Calculated properties

When Ca2AuCuP2 in No. 187 (-1% biaxial strain in the (10-10) plane) is calculated with r²SCAN (remark: without LO-TO splitting), the maximum zone-center phonon frequency (no LO-TO splitting) is 298 cm^-1.
We ran PET-OMat-S (machine-learned potential) on monoclinic Ga2S3 in Cc (-1.5% uniaxial strain along [010]) (remark: without LO-TO splitting) and found that its maximum zone-center phonon frequency (no LO-TO splitting) is 387 cm^-1. As measured, unstrained Ga2S3 (Cc) has a highest zone-centre phonon of 407 cm⁻¹ (powder, Raman scattering).
When copper germanium telluride in No. 44 (-2.25% uniaxial strain along [001], other dimensions held) is calculated with PET-OMat-S (machine-learned potential) (remark: without LO-TO splitting), the maximum zone-center phonon frequency (no LO-TO splitting) is 214 cm^-1.
We ran DFT-LDA on Ag3Ga in No. 221 (remark: without LO-TO splitting) and found that its maximum zone-center phonon frequency (no LO-TO splitting) is 178 cm^-1.